crystal	space group	case	functional	remark	ionization potential (IP) [eV]	lab value
ordered W₀.₅Mo₀.₅S₁.₅Se₀.₅	Pm, no. 6	nanosheet, 3-layer slab	DFT (LDA)	doubtful	5.8	-
K₂PtH₄	I4/mmm, no. 139	(100) surface, 14.2 Å thick film	PBE0@PBE	-	6.4	-
SnPtS2Se2	C2/m	sheet, 2 layers	r²SCAN+rVV10+SOC	-	5.7	-
CuPt-ordered InAlP2	R3m	(11-20) surface, 4.0 Å film	HSE06@PBE	-	6.2	-
ordered Zr₀.₅Ti₀.₅O₂	-	thin film exposing the (100) face, ~10 Å thick, outermost O replaced by Se	DFT-PBEsol	-	6.9	-
MoO₃-II	-	nanosheet, 3-layer slab	vdW-DF-C09	-	8.2	MoO3 (Pnma): ionisation energy = 9.5 eV
GaAlNP	R3m	(11-20) surface, 6.9 Å film	DFT-PBEsol	-	4.8	-
SrSbBr	Fdd2	(100) surface, 6.2 Å film	rSCAN	doubtful: the cells may differ in a second way, such as a distortion that only some of them made, so their differences needn't come from the stated change	4.3	-
AlN	-	thin film exposing the (11-20) face, thickness t ≈ 8 Å	DFT-PBEsol	-	5.7	-
ordered Hf₀.₅Zr₀.₅O₂	P2₁/c, no. 14	(001) surface, 10.7 Å thick film	DFT (LDA)	-	6.9	-
In₂GaP₂Sb	P3m1, no. 156	(11-20) surface, 8.5 Å thick film	DFT-HSE06	-	5.2	-
Al₃As₂Sb	P3m1, no. 156	(11-20) surface, 8.3 Å thick film	DFT-PBE	-	5.1	-
Sc₂GaN₃	Immm, no. 71	(010) surface, 8.9 Å thick film	revTPSS	-	3.9	-
2H-WS₂	P6₃/mmc, no. 194	nanosheet, 3-layer slab	rev-vdW-DF2	-	5.4	WS2 (R3m): ionisation energy = 5.74 eV (film, 1 layer)
ordered NbAs₀.₅P₀.₅	Imm2, no. 44	(010) surface, 3.4 Å thick film	DFT-PBEsol	-	4.9	-
MgScSe₂I	I-4m2, no. 119	(100) surface, 4.3 Å thick film	rev-vdW-DF2	-	5.3	-
corundum-type Ga₂O₃	-	(0001) surface, 9.0 Å thick film	DFT-PBE	-	7.0	-
3R-MoS₂	R3m, no. 160	nanosheet, 2-layer slab	PBE+D3(BJ)	doubtful	5.3	MoS2 (2H monolayer, P63/mmc): ionisation energy = 6.02 eV (monolayer, UPS)
rutile-type SiO₂	-	(110) surface, 12.0 Å thick film	DFT-r2SCAN	-	8.3	SiO2 (amorphous): ionisation energy = 9.4 eV
SrCdGeTe₄	-	thin film exposing the (100) face, about 13 Å thick, orientation given in the ordered crystal's axes, with sulfur in place of the outermost tellurium	HSE06@PBE	-	5.7	-
AlBN₂	P3m1, no. 156	(11-20) surface, 5.7 Å thick film	DFT-PBEsol	-	5.1	-
Mg₂SnS₃	Immm, no. 71	(010) surface, 13.7 Å thick film	optB86b-vdW	-	4.5	-
BiI3	P-31m	sheet, 2 layers	PBE+D3(BJ)	-	6.4	BiI3 (R-3): ionisation energy = 6 eV (film, ultraviolet photoelectron spectroscopy)
ordered Mg₀.₆Zn₀.₄O	I4/mmm, no. 139	(110) surface, 6.4 Å thick film	DFT-PBE	-	4.9	-
Bi4Sb2S9	-	sheet	DFT-r2SCAN	-	6.1	-
ordered In₀.₅Ga₀.₅P₀.₅As₀.₅	R3m, no. 160	(11-20) surface, 10.3 Å thick film	PBE+D4	-	5.1	-
ordered In₀.₅Ga₀.₅Te	P6₃mc, no. 186	nanosheet, 2-layer slab	r²SCAN+D3(BJ)-ATM	doubtful	5.1	-
Te	-	(10-11) film, about 10 Å thick, with Se for the outermost Te	HSE06+D3(BJ)	doubtful: the step to a band edge, which was taken from another method's bands, may not hold here	5.4	-
TlBiSe₂	R-3m, no. 166	(11-20) surface, 6.5 Å thick film	HSE03	-	4.5	-
pyrochroite H2MnO2	P-3m1	sheet, 1 layer	rev-vdW-DF2	not the ground state	2.1	-
ordered Ga₀.₅Al₀.₅N	Pmn2₁, no. 31	(100) surface, 4.8 Å thick film	HSE06@PBE	-	6.3	-
InGaBP₃	P3m1, no. 156	(11-20) surface, 3.7 Å thick film	PBE+D3	-	5.5	-